DFT results

Compound  Space group  System  Functional  Remark  top zone-centre optical mode [cm^-1]  measured
Mo₄Al  I4/m  -  HSE06  without LO-TO splitting  329  -
Al4GaN5  R-3m  -  PET-MAD-S 1.6 (machine-learned potential)  without LO-TO splitting  822  -
In₂ZrSi  I4/mmm  -  PET-OMat-S (machine-learned potential)  without LO-TO splitting  188  -
TaLuO₄  I4₁/a  on the lattice of LuVO4  r2SCAN  without LO-TO splitting  848  -
LaPt2Cd2  I4/mmm  -  MACE-MPA-0 (machine-learned potential)  without LO-TO splitting  144  -
Zn₄BeS₃Te₂  R3m  +2% biaxial strain in the (10-10) plane, other dimensions held  r2SCAN  without LO-TO splitting  489  -
SrMg2H6  P-31m  -2.25% biaxial strain in the (11-20) plane  r2SCAN  without LO-TO splitting  1383  -
AuLaSO₂  P2₁  -2.4% biaxial strain in the (001) plane  PBEsol  without LO-TO splitting  575  -
Zr₃SSe₅  P3m1  at 2 GPa  r2SCAN+D3(BJ)  without LO-TO splitting  324  -
cubic antiperovskite Sr₃GeO  -  -  HSE06  without LO-TO splitting  274  -
Na2AgCl3  Immm  +2% biaxial strain in the (001) plane  PET-OMat-S+D3(BJ) (machine-learned potential)  without LO-TO splitting  184  -
BeHF  I2₁2₁2₁  -1% biaxial strain in the (100) plane  r2SCAN  without LO-TO splitting  2064  -
Pt₂RbKCs₂C₄  Cm  -3% biaxial strain in the (010) plane  r2SCAN  without LO-TO splitting  1944  -
Ni₃Ta  Pm-3n  -  PBEsol  without LO-TO splitting  377  -
Ba₄SiGeO₈  Pmn2₁  at 4 GPa  PBEsol  without LO-TO splitting  910  -
Al₃Fe₂  P-3m1  -  PET-OMat-S (machine-learned potential)  not the ground state; without LO-TO splitting  393  -
Ti3S2Se4  P3m1  -  rVV10  without LO-TO splitting  339  -
GaIn₄N₂Sb₃  R3m  -  r2SCAN  without LO-TO splitting  564  -
TaLaCa₂O₆  C2/m  -  SevenNet-0 (machine-learned potential)  without LO-TO splitting  734  -
V₂Hf₂N₃  I4/mmm  -  PBEsol  without LO-TO splitting  749  -
AuCaSrSb  F-43m  -  r2SCAN  without LO-TO splitting  148  -
PtSe  R3m  -  r2SCAN  without LO-TO splitting  236  -
Ba2SrPbPt2O6  Cm  +0.8% biaxial strain in the (010) plane  r2SCAN  without LO-TO splitting  593  -
Hf2TaIr  P4/mmm  on the lattice of Hf2TaNi  r2SCAN  without LO-TO splitting  182  -
YClBr₂  C2/m  +1.5% biaxial strain in the (001) plane  rVV10  without LO-TO splitting  250  -
Al₃Ga₄N₇  R3m  -  PET-OMat-S (machine-learned potential)  without LO-TO splitting  738  -
GaZn₂Nb  P4/mmm  -2.25% uniaxial strain along [100]  PBEsol  without LO-TO splitting  263  -
HfAg₂Cl₆  R-3  -  PET-MAD-S 1.6 (machine-learned potential)  without LO-TO splitting  327  -
SiSe₂  Cc  -  PBEsol  without LO-TO splitting  453  SiSe2 (bulk chain structure of edge-sharing tetrahedra, Ibam): highest zone-centre phonon = 515 cm⁻¹ (Raman)
NbGaO₄  I-4  -  PET-OMAD-S (machine-learned potential)  without LO-TO splitting  1009  -
AgPd₂Lu  P4/mmm  on the lattice of ScPd2Ag  PET-OMat-S (machine-learned potential)  without LO-TO splitting  188  -
TaNb₂HfC₄  P2/m  -  PBEsol  without LO-TO splitting  699  -